Calculated properties

coesite (SiO2) (C2/c), +2.4% biaxial strain in the (100) plane, other dimensions held; LMBJ; calculated E_gap: 8.10 eV; vs lab value: unstrained SiO2 (α-quartz, P3121): band gap 8.9 eV
AlGa2CuSc3Ge2 (Amm2); PBEsol; formation enthalpy: -0.67 eV atom⁻¹
Na2MgSiSe4 (I-42m); r2SCAN; total (electronic + ionic) dielectric constant: 12.9
WO3 (P-42_1m), biaxially strained by -0.75% in the (001) plane; HSE06; average volume per atom: 13.8 A^3/atom; vs lab value: unstrained WO3 (P21/c): volume 13.22 Å³/atom (diffraction)
Ti4CN3 (Pmmm), same cell size and shape as Zr4CN3; PBEsol; DOS within ~0.2 eV of E_F: 0.536 states/eV per atom
Cd6S4TeSe (Cm); PBEsol; electron band mass: 0.09 mₑ
ilmenite-type ZnSiO3 (R-3); PBEsol; total (electronic + ionic) dielectric constant: 13.2
Ga2In2Ca (P-3m1); r2SCAN; DOS within ~0.2 eV of E_F: 0.331 states/eV per atom; direction-averaged ω_p: 4.498 eV; Drude plasma frequency for light polarized in the basal plane: 4.284 eV; ω_p ∥ c: 4.897 eV; ρ × λ (directional average): 19.82 10⁻¹⁶ Ω m²; in-plane ρλ product: 20.98 10⁻¹⁶ Ω m²
HgZn2AsI3 (Pm); sX-LDA; calculated direct band gap: 1.344 eV
Al2Se2Te (I4_1md), -3% strain applied along the [100] axis; r2SCAN; lowest optical phonon frequency at Γ (imaginary shown as negative): 51.60 cm-1; average ε_∞: 5.412; long-wavelength index of refraction (isotropic average): 2.326
Na2RbCsS2 (P4mm); MS2; hole eff. mass (directional harmonic avg.): 1.405 mₑ
GaIn3Sb4 (I-42m); HSE06; calculated E_gap: 0.33 eV
Mg3CdS3Se (Cm); PBEsol; bulk modulus B: 55 GPa
RhPSe (P2_13), at 10 GPa; HSE12s; calculated E_gap: 2.01 eV
Sr3OSe2 (P-3m1), same cell size and shape as Sr3OS2; mBEEF; calculated E_gap: 2.74 eV
Al2GaIn2As5 (I-4m2); r2SCAN; density: 4.842 g cm⁻³; nearest-neighbor distance averaged over all atoms: 2.502 Å; cell parameter a: 4.129 Å; c-axis length: 29.29 Å; average distance from the As site to its 4 nearest neighbors: 2.533 Å
TlKS3 (Cmc2_1), sheared by +2.25% between the [001] and [010] axes; PET-OMat-S (machine-learned potential); strain energy E_s: 0.315 meV per atom; shear component of the stress tensor: 0.160 GPa
Rb4ZnSb2 (R-3m); PBEsol; bulk modulus B: 12 GPa
CaGeN (P4/nmm), uniaxial [001] strain of +3%, laterally clamped; HSE06 (remark: without LO-TO splitting); highest phonon wavenumber at q = 0 (without LO–TO splitting): 713 cm-1
Zr2Li4Se3S3 (Cm); vdW-DF-cx (remark: doubtful: it includes the strain energy of another functional's geometry); formation enthalpy: -1.42 eV atom⁻¹
CoPtSi (F-43m), same cell size and shape as PtPdSi; r2SCAN; calculated E_gap: 0.00 eV
Bi2O2Se (I4/mmm), sheared by +3.6% between the [100] and [001] axes; LDA; calculated direct band gap: 1.274 eV
Al2CaO4 (Fd-3m); r2SCAN; formation enthalpy: -3.18 eV atom⁻¹; vs lab value: Al2CaO4 (P21/c): formation enthalpy -2321.3 kJ/mol (298 K)
In2ScN3 (P-3m1), biaxially strained by -0.5% in the (0001) plane; QSGW; calculated E_gap: 2.44 eV
L12 CrPt3 (Pm-3m), +2.25% biaxial strain in the (110) plane; HSE06; calculated E_gap: 0.00 eV
PbSiO4 (C2221); r2SCAN; density: 5.556 g cm⁻³; nearest-neighbor distance averaged over all atoms: 1.706 Å; c-axis length: 7.850 Å; average distance from the Pb site to its 4 nearest neighbors: 2.068 Å
YNi2Zn4 (I4/mmm); r2SCAN; formation enthalpy: -0.29 eV atom⁻¹
GaZn2CaSi (I-4m2), same cell size and shape as CaZn2AlSi; HSE06; DOS within ~0.2 eV of E_F: 0.157 states/eV per atom
Ag3AsSe4 (P-43m); WC; formation enthalpy: 0.01 eV atom⁻¹
L12 Pd3Fe; TASK; net magnetization: 1.12 μB/atom; vs lab value: saturation moment per atom 1.09 μB (experimental moment per formula unit)
Ti2Ru4RhAl3 (P4mm); MVS; DOS within ~0.2 eV of E_F: 0.450 states/eV per atom
AlOsMn (P4/nmm); MACE-MPA-0 (machine-learned potential) (remark: without LO-TO splitting); highest phonon wavenumber at q = 0 (without LO–TO splitting): 309 cm-1